Computed values

formula, symmetry, case, experimental value, theory, net magnetization [μB/atom]
C2 Cu1 F6 O6 S2, #2, "-1.5% uniaxial deformation along [010], cell otherwise fixed", -, r2SCAN+D3(BJ), 0.06
PuSb, Fm-3m, -, net moment 0.335 μB/atom (by magnetisation measurements), LDA, 2.50